Calculated properties

At the HSE level, AlInSb$_{2}$ [P$\bar{4}$m2] shows a V/N of 32 Å^3/atom.

At the HSE level, Sn$_{2}$Pt(010) [P2$_{1}$/c] (d$_{slab}$ = 6.6 Å) shows a theoretical band-gap energy of 0.0 eV.

At the LDA level, FeSbTe(001) [P2$_{1}$/c] (d$_{slab}$ = 11.7 Å) (remark: doubtful: it includes the strain energy of another functional's geometry) shows an E$_{surf}$ of 1.2 J/m^2.

According to r²SCAN, Ba5In4S7Te4 [Imm2] has a theoretical widest DOS gap near the Fermi level E$_{F}$ of 1.671 eV and a theoretical energy gap between occupied and unoccupied states of 1.671 eV. As measured, Ba5In4S7Te4 (Imm2) has a band gap of 2.13 eV (optical absorption edge).

According to r2SCAN+SOC, the $\mathrm{Te_{P}}$ defect in CuPS [Pnma] (site fraction 1/8) has a DOS within ~0.4 eV of E$_{F}$ of 0.146 states/eV per atom.

At the GGA-PBEsol level, the $\mathrm{C_{i}}^{0}$ defect in AcCN$_{2}$F [P2$_{1}$/m] (40 atoms per supercell) shows a net magnetic moment of the simulation cell (spin only) of 2 Bohr magnetons and a largest single-site spin moment (m$_{max}$) of 0.273 Bohr magnetons.

At the r2SCAN+D3(BJ) level, Pb substituting for Ga (site 1 of 3) in InGa3TeS3 [P3m1] (1 in 12) shows a lattice constant a of 3.831 Å, a c of 15.98 Å, a mean distance between the dopant and its 4 nearest neighbours of 2.939 Å and a lattice volume change on a per-atom basis of 1.988 %.

According to HSE, RhMnHf$_{2}$(110) [Fm$\bar{3}$m] (d$_{slab}$ = 11.2 Å) has a theoretical band-gap energy of 0.0 eV.

According to SevenNet-0 (machine-learned potential), Co2NiCu [P3m1] has a lowest Γ-point phonon frequency excluding acoustic modes (imaginary reported as negative) of 62.60 cm-1.

At the PBEsol+DMFT level, Zn$_{2}$Co$_{5}$Fe [I4/mmm] shows a theoretical band-gap energy of 0.0 eV.

At the LDA level, a (110) film of TiTa2Ru4Al (about 9 Å thick, with Ag for the outermost Al) shows a work function φ of 4.7 eV.

At the BEEF-vdW level, the $\mathrm{Ga_{In}}$ defect in InCu$_{2}$BaS$_{4}$ [I$\bar{4}$2m] (site fraction 1/4) shows a DOS within ~0.4 eV of E$_{F}$ of 0.369 states/eV per atom.

At the r²SCAN level, Al$_{2}$InPSb$_{2}$(11$\bar{2}$0) [P3m1] (d$_{slab}$ = 10.7 Å) shows an ionisation energy of 5.0 eV.

At the MACE-MPA-0 (machine-learned potential) level, V$_{2}$TiBaO$_{8}$ [C2/m] shows a bulk elastic modulus of 48 GPa.

At the PBEsol+DMFT level, Ni$_{4}$Sn$_{2}$SeS$_{5}$ [Cm] shows a maximum long-time d-shell magnetic moment in the paramagnetic phase of 0.432 Bohr magnetons, an instantaneous d-shell moment (maximum over sites) of 1.136 Bohr magnetons and a quasiparticle mass enhancement factor m*/m$_{b}$ of 1.435.

At the HSE level, Ga$_{5}$InN$_{6}$(100) [C2] (d$_{slab}$ = 4.9 Å) shows an electron affinity (EA) of 4.1 eV.

At the LDA level, In$_{5}$PAs$_{2}$Sb$_{2}$(100) [I$\bar{4}$m2] (d$_{slab}$ = 8.8 Å) shows a theoretical minimum direct band gap of 0.610 eV.

At the optB88-vdW level, Mo$_{5}$W$_{3}$ [Im$\bar{3}$m] shows a DOS within ~0.4 eV of E$_{F}$ of 0.614 states/eV per atom.

At the LDA level, Al$_{7}$InP$_{6}$As$_{2}$ [Cm] shows a theoretical widest DOS gap near the Fermi level E$_{F}$ of 1.300 eV and a theoretical energy gap between occupied and unoccupied states of 1.300 eV.

According to GGA-PBEsol, Ga$_{3}$Co$_{4}$Ge(110) [P4/mmm] (d$_{slab}$ = 10.0 Å) has a mean nearest-neighbour distance of 2.396 Å, a distance between the top and bottom atomic planes of the slab of 8.519 Å and a shortest interatomic distance of 2.304 Å.

According to HSE06+D3(BJ), the $\mathrm{Cl_{S}}$ defect (site 2 of 3) in W$_{2}$S$_{3}$Se [P1] (site fraction 1/18) has a theoretical widest DOS gap near the Fermi level E$_{F}$ of 1.225 eV and a theoretical energy gap between occupied and unoccupied states of 0.000 eV.

At the r²SCAN level, the $\mathrm{V_{Ti}}^{0}$ defect (5-fold site) in Ti$_{4}$N$_{3}$ [I4/mmm] (35-atom host supercell, Ti-rich regime) shows a ΔE$_{f}$ of 4.1 eV.

At the PET-MAD-S 1.6 (machine-learned potential) level, Ga$_{2}$Cu$_{3}$Y$_{2}$ [C2/m] shows a formation energy of -0.4 eV atom⁻¹.

According to r²SCAN, the $\mathrm{Pd_{Pt}}^{0}$ defect in Ni$_{5}$Pd$_{2}$Pt [Pmm2] (32 atoms per supercell) has a largest single-site spin moment (m$_{max}$) of 0.923 Bohr magnetons.